First-principles data

At the DFT (r2SCAN) level, W3Ta (Pm-3n) shows a density of states within about 0.2 eV of the Fermi level of 0.664 states/eV per atom.
According to DFT-PBE, CuPt-type GaAs0.5Sb0.5 has a formation energy of -0.23 eV per atom.
According to PBE+U, VRb3F8 (P6_3mc) has a volume of 17.8 Å³ per atom.
According to PET-OMat-S (machine-learned potential), ordered Sc0.8In0.2N (C2/m) (+2% strain applied along the [100] axis) has an energy relative to the unstrained cell of 4.887 meV/atom and a uniaxial stress, positive in tension of 6.619 GPa.
According to HSE06@PBE, ZrO2 (Pca21) (+2.4% uniaxial strain along [001]) has a computed smallest direct gap of 5.912 eV. In the lab, unstrained ZrO2 (monoclinic, P21/c) shows a smallest direct gap of 5.3 eV (electron energy loss spectroscopy).
According to DFT (r2SCAN), SnCd2Te3 (I4/mmm) (remark: doubtful: it includes the strain energy of another functional's geometry) has a formation energy of -0.35 eV per atom.
At the DFT-PBE level, TiMoN2 (P-6m2) shows a formation energy of -1.09 eV per atom.
At the DFT-PBE level, zinc blende scandium mononitride (F-43m) shows a shear modulus (Hill average) of 45.06 GPa, a Young's modulus (Hill average) of 122.1 GPa, an energy relative to the rocksalt structure of 303.3 meV/atom, a Poisson's ratio (Hill average) of 0.355 and a longitudinal speed of sound in a polycrystal of 7.752 km/s.
According to MS2, ScAlNb2O8 (C222) has a computed band gap of 2.09 eV.
At the DFT-PBEsol level, HTT lanthanum cuprate shows a volume of 13.2 Å³ per atom. When La2CuO4 (Cmce) is measured, the volume is 13.63 Å³/atom (diffraction).
According to DFT-PBEsol, AuCoNbLa (Amm2) has a volume of 20.3 Å³ per atom.
According to DFT-PBEsol, ordered TiSe0.5S0.5 (Pmm2) (remark: doubtful) has a density of states within about 0.2 eV of the Fermi level of 0.197 states/eV per atom.
At the MACE-MPA-0 (machine-learned potential) level, Pt4MoTaSi6 (Pm) (remark: without LO-TO splitting) shows a highest zone-center phonon frequency of 355 cm⁻¹.
At the GW (G0W0@PBEsol) level, LiH (Fm-3m) (+2% uniaxial strain along [111]) shows a computed band gap of 4.74 eV.
At the PBEsol0 level, ordered SrZr0.5Ti0.5O3 (Fm-3m) (+3% strain applied along the [111] axis) shows a computed smallest direct gap of 4.578 eV.
According to HSE06@PBE, alpha-tungsten(VI) oxide (P4/nmm) (sheared by +1.5% between the [001] and [110] axes) has a computed band gap of 2.18 eV. Experiment gives unstrained WO3 (γ, monoclinic I) a band gap of 2.6 eV (298 K).
At the GFN1-xTB (tight binding) level, Mo2SSe3 (Imm2) (+2% biaxial strain in the (010) plane) (remark: doubtful: it relaxed to a cell whose proportions differ from the given one's by over 8%) shows a hole mass (harmonic mean over directions) of 1.284 m_e, an energy relative to the unstrained cell of 7.579 meV/atom and a mean in-plane stress, positive in tension of 3.013 GPa.
At the DFT-PBE level, Ga3O4 (Fd-3m) shows a density of states within about 0.4 eV of the Fermi level of 0.203 states/eV per atom.
According to DFT-PBE, ordered Ta0.5Nb0.5O2 (P2_1/c) (-1.5% strain applied along the [100] axis) has a density of states within about 0.4 eV of the Fermi level of 0.428 states/eV per atom.
At the SevenNet-l3i5+D3(BJ) (machine-learned potential) level, AlGa2N3 (Immm) shows a bulk modulus of 237 GPa.
According to r²SCAN+rVV10, ordered Ta0.75Nb0.25W0.25Mo0.75 (Cmm2) (remark: doubtful: it includes the strain energy of another functional's geometry) has a formation energy of -0.08 eV per atom.
According to DFT-PBEsol, ordered AlP0.5As0.5 (R3m) has a hole mass (harmonic mean over directions) of 0.283 m_e, a shear modulus (Hill average) of 42.48 GPa, a Young's modulus (Hill average) of 108.1 GPa, an elastic constant C11 of 144.2 GPa and an elastic constant C12 of 51.23 GPa.
According to DFT-PBEsol, Ag3VO4 (silver orthovanadate) (P-1) (+2% biaxial strain parallel to (001)) (remark: doubtful: it relaxed to a cell whose proportions differ from the given one's by over 8%) has a hole mass (harmonic mean over directions) of 1.114 m_e, an energy relative to the unstrained cell of 1.460 meV/atom and a mean in-plane stress, positive in tension of 1.030 GPa.
At the WC level, a nanosheet of CdI2 (cadmium(II) iodide) (biaxial in-plane strain ε = -2%) shows a mean electron effective mass of 0.46 electron masses.